DFT results

formula, symmetry, case, method, remark, result, expt.
NaTlO2(0 0 1) surface, "I41/amd, #141", 9.4 Å thick layer, WC, -, computed bandgap energy 0.00 eV, -
Ag2AlGaCl2Br6, "P1, #1", -, r2SCAN, -, atomic volume 31.9 A^3/atom, -
Zr5MoRh4, P4/mmm, -, vdW-DF2, -, "near-Fermi-level density of states (DOS, window half-width ≈ 0.2 eV) 0.813 states/eV per atom", -
rock-salt ScN, -, -, r2SCAN, -, length of lattice vector a 4.498 Å, a = 4.502 Å (rocksalt)
PtSTe, "Cm, #8", -, HSE06+D3(BJ), -, ΔHf -0.43 eV/atom, -
SrZr2Pt2, "I4/mmm, #139", "neutral Pt_i, 25-atom supercell", LDA, -, "near-Fermi-level density of states (DOS, window half-width ≈ 0.4 eV) 0.586 states/eV per atom", -
TaNb12Sb3, "Pmmm, #47", -, PET-OMat-S (machine-learned potential), -, GH 57.90 GPa; Young's modulus (Voigt–Reuss–Hill average) 154.8 GPa; Poisson's ratio νH in the Hill approximation 0.337, -
Na3LiPtO4, "Cm, #8", -, r2SCAN, -, excess enthalpy over a mechanical mixture of I4/m Li4PtO4 and I4/m Na4PtO4 23.76 meV per atom, -
Ba5Bi2O2, "P4/mmm, #123", "neutral H_i, vs. pure elements, 36 atoms/cell", MACE-MPA-0+D3(BJ) (machine-learned potential), -, defect formation enthalpy ΔHf -0.17 eV, -
Ni6SnSe2, "I4mm, #107", -, HSE06, doubtful: it includes the strain energy of another functional's geometry, ΔHf -0.23 eV/atom, -
Hf2TaS3Te3, -, sheet, r2SCAN, -, "near-Fermi-level density of states (DOS, window half-width ≈ 0.4 eV) 0.403 states/eV per atom", -
La2Cr2C3, C2/m, "Mo substituting for Cr, 1 in 8", r2SCAN, -, "near-Fermi-level density of states (DOS, window half-width ≈ 0.4 eV) 0.625 states/eV per atom", -
SnHfNb2S8, P2/m, "neutral Sn-on-S antisite (next to 1 Nb and 2 Sn), 24-atom cell, from the pure elements", LDA, doubtful: it includes the strain energy of another functional's geometry, defect formation enthalpy ΔHf 1.02 eV, -
Pd2AuAgSn4, "P-3m1, #164", -, PBEsol, -, bulk modulus B 101 GPa, -
Y3In3ZrTe8, R-3m, -, SG4, -, ΔHf -0.90 eV/atom, -
MnFePd2Ni4, Pm, "Pt substituting for Pd (site 2 of 4), 25% Pt", LDA, -, "near-Fermi-level density of states (DOS, window half-width ≈ 0.4 eV) 1.004 states/eV per atom; spin polarization around the Fermi energy -13.28 %; net spin magnetic moment per cell 18.45 Bohr magnetons; maximum spin magnetic moment on a single atom 3.449 Bohr magnetons", -
Nb5S2(1 1 0) surface, "I4/mmm, #139", 4.7 Å thick layer, r2SCAN+rVV10, -, "near-Fermi-level density of states (DOS, window half-width ≈ 0.2 eV) 1.008 states/eV per atom", -
2H-MoSSe, -, -, HSE06@PBE, -, computed bandgap energy 1.25 eV, "MoSSe (Janus 1H monolayer, P3m1): optical gap = 1.75 eV (monolayer, 77 K, photoluminescence)"
Sc3Pt2Al(1 0 0) surface, "Immm, #71", 3.5 Å thick layer, HSE06, doubtful: it includes the strain energy of another functional's geometry, γ_surf 1.40 J m⁻², -
U2Fe2Sn(1 0 0) surface, "P4/mbm, #127", 3.6 Å thick layer, PBEsol, doubtful, workfunction 3.15 eV, -
ZrCoCu2(1 0 0) surface, "I4/mmm, #139", 7.2 Å thick layer, PBEsol, -, γ_surf 2.27 J m⁻², -
Nb5WMn4(1 1 0) surface, "P4/mmm, #123", 4.3 Å thick layer, PBEsol+DMFT, -, maximum long-time d-shell magnetic moment in the paramagnetic phase 0.596 Bohr magnetons; maximum equal-time d-shell moment 2.115 Bohr magnetons; quasiparticle mass enhancement 1.364, -
Ag3Ga2, -, "(0001)-oriented slab, about 11 Å thick, with tin in place of the outermost gallium", TM, "doubtful: the cells may differ in a second way, such as a distortion that only some of them made, so their differences needn't come from the stated change", "near-Fermi-level density of states (DOS, window half-width ≈ 0.2 eV) 0.362 states/eV per atom", -
Ni3CoPt2, "Pm, #6", -, HSE06, doubtful: it includes the strain energy of another functional's geometry, ΔHf -0.32 eV/atom, -
CdHg6Te7, "Cm, #8", "I_Te (site 2 of 7), 1 of 21 replaced", HSE06, doubtful, substitutional energy 0.32 eV, -
La2Ru2Al(1 0 0) surface, "Immm, #71", 4.0 Å thick layer, HSE06, -, workfunction 2.74 eV, -
Cu4Zn2Si2TeSe7, "P1, #1", -, PET-OMAD-S (machine-learned potential), -, bulk modulus B 68 GPa, -
FrAuSe, Cmcm, "(100) surface, 7.3 Å film", r2SCAN, -, electron affinity (EA) 2.11 eV, -
La2Ni2GeP, "Amm2, #38", -, r2SCAN, -, length of lattice vector a 8.394 Å; cell length b 4.075 Å; lattice parameter c 7.072 Å; crystal density 6.849 g/cm3; mean nearest-neighbour distance 2.604 Å; average distance from P to its 3 nearest neighbors 2.355 Å, -
Sc2BiS, "R-3m, #166", -, PBEsol, -, ΔHf -1.32 eV/atom, -
BaCuBSe3, "C2/m, #12", -, HSE12s+SOC, -, computed bandgap energy 1.52 eV, -
Co3Pd2Ni3, "R3m, #160", -, PET-OMat-S (machine-learned potential), -, GH 83.36 GPa; Young's modulus (Voigt–Reuss–Hill average) 217.5 GPa; elastic constant C11 324.4 GPa; elastic constant C12 131.3 GPa; elastic constant C13 104.5 GPa; elastic constant C33 338.1 GPa, -